First-principles data

formula; symmetry; case; theory; remark; result; expt.
cubic ordered Sn₀.₇₅Si₀.₂₅C; P4̄3m; -; DFT (PBEsol); -; mean electron effective mass 0.55 electron masses; -
orthorhombic Cu₂NiSn; Ama2; -; MACE-MPA-0 (machine-learned potential); without LO-TO splitting; highest zone-center phonon frequency 208 cm⁻¹; -
tetragonal ordered PbS₀.₂₅Se₀.₇₅; P4/mmm; neutral sulfur monovacancy, 32-site supercell, all Δμ = 0 relative to the elemental phases; DFT (PBEsol); -; formation energy 2.19 eV; -
(110) cubic Rb₂SiF₆ surface; Fm3̄m; 6.1 Å thick film; optB88-vdW; -; calculated band gap 7.01 eV; -
anatase HfO2; I41/amd; neutral Hf vacancy, 30-atom cell, O-rich; DFT (PBE); doubtful; formation energy 6.98 eV; -
Cd5S3SeTe; R3m; -; Stillinger-Weber (force field); -; lowest optical phonon at the zone centre (negative if imaginary) 41.54 cm⁻¹; -
delta-MoN; P6₃mc; neutral molybdenum monovacancy (site 1 of 2), 32-atom supercell, N-rich conditions; vdW-DF-C09; doubtful: it includes the strain energy of another functional's geometry; formation energy -0.01 eV; -
PdNi; P-3m1; (10-10) surface, 9.2 Å film; DFT (PBEsol); -; work function 5.15 eV; -
Y2O3; P-421c; -; DFT (PBEsol); -; "lattice constant a 7.729 Å; lattice constant c 5.871 Å; density 4.276 g/cm³; mean distance to the nearest neighbour 2.154 Å; shortest distance between two atoms 2.149 Å"; Y2O3 (cubic, Ia-3): density = 5.03 g/cm³ (X-ray density)
rhombohedral PtCuAl₄; R3̄m; neutral aluminum monovacancy (10-fold site), calculated in a cell of 24 atoms; r2SCAN meta-GGA; -; density of states within about 0.4 eV of the Fermi level 0.336 states/eV per atom; -
(112̄0) rhombohedral ordered Ga₀.₅Al₁.₅O₃ surface; R3̄; 7.3 Å thick film; DFT (PBEsol); -; ionization potential 7.33 eV; -
tetragonal CdSnS₂; P4/mmm; -; DFT (PBEsol); -; formation energy -0.49 eV per atom; -
(010) orthorhombic TiPtSiGe surface; Pmc2₁; 6.5 Å thick film; DFT (PBE); -; surface energy 1.33 J/m²; -
Zr2PtNi; P21/m; -; MACE-MPA-0 (machine-learned potential); -; "shear modulus (Hill average) 41.55 GPa; Young's modulus (Hill average) 113.0 GPa"; -
(010) orthorhombic PtSi surface; -; 7.2 Å thick film; DFT (PBEsol); -; surface energy 1.71 J/m²; -
(112̄0) alpha-GeTe surface; -; 8.3 Å thick film; MACE-MPA-0 (machine-learned potential); -; surface energy 0.23 J/m²; -
tetragonal CuBS₂; I4̄2d; -; DFT (PBEsol); -; calculated band gap 1.62 eV; optical gap = 3.61 eV (at an unstated temperature, by diffuse reflectance, on a powder)
Au2InGa2; P63/mmc; neutral Au-on-Ga antisite, 30-atom cell; r2SCAN meta-GGA; -; "mean outward shift of the defect site's first shell of neighbours 0.165 Å; largest shift of a host atom 0.197 Å"; -
(112̄0) ferroelectric LiTaO₃ surface; R3c; 10.4 Å thick film; vdW-DF; -; ionization potential 6.74 eV; -
tetragonal Co₂B; I4/mcm; -; PET-OMat-S (machine-learned potential); -; volume 8.7 Å³ per atom; volume = 8.85 Å³/atom (diffraction)
(112̄0) trigonal SnSi₂Ge₃ surface; P3m1; H-passivated thin film, t = 6.2 Å; DFT (PBE); -; ionization potential 4.74 eV; -
(100) monoclinic SiO₂ surface; P2₁; 4.4 Å thick film; SevenNet-0 (machine-learned potential); -; surface energy 0.54 J/m²; SiO2 (phase not stated): mean surface energy = 0.3 J/m²
trigonal Mo₃IrCuAl₃; P3m1; neutral copper-on-aluminum antisite (next to 3 Al, 3 Cu, 1 Ir and 4 Mo), 32-site supercell, all Δμ = 0 relative to the elemental phases; PET-OMat-S (machine-learned potential); -; formation energy 0.91 eV; -
cubic ordered PbTe₀.₂₅S₀.₇₅; Pm3̄m; -; DFT (PBEsol); -; "shear modulus (Hill average) 31.50 GPa; Young's modulus (Hill average) 79.42 GPa; Poisson's ratio (Hill average) 0.261; longitudinal speed of sound in a polycrystal 3.551 km/s; transverse speed of sound in a polycrystal 2.020 km/s; elastic Debye temperature 219.4 K"; -
monoclinic Cd₄Mg₂Zn₂Se₃Te₅; Pm; -; PET-OMat-S (machine-learned potential); -; formation energy -0.63 eV per atom; -
trigonal InSb; P3m1; neutral antimony monovacancy, calculated in a cell of 36 atoms; B3LYP; doubtful; net spin moment of the cell 1 μB; -
(010) orthorhombic MgZn₂O₃ surface; Imm2; 19.6 Å thick film; DFT (PBE); -; ionization potential 6.09 eV; -
orthorhombic Hg₂SiO₄; Fddd; neutral oxygen monovacancy, 28-site supercell, all Δμ = 0 relative to the elemental phases; DFT-LDA; doubtful: it includes the strain energy of another functional's geometry; formation energy 3.90 eV; -
Sn3S2Se4; C2/m; -; PBE+D3(BJ); -; mean spacing of the layers 5.965 Å; -
In₂Ga₂TeSe₃; -; nanosheet; DFT-LDA; doubtful; ionization potential 5.79 eV; -
(112̄0) rhombohedral In₃Al₂P₂As₃ surface; R3m; 6.2 Å thick film; HSE06 hybrid DFT; -; electron affinity 4.48 eV; -
monoclinic HgAlInS₂Se₂; C2; silver on the mercury site, 1 out of 5; DFT (PBE); -; substitution energy 0.89 eV; -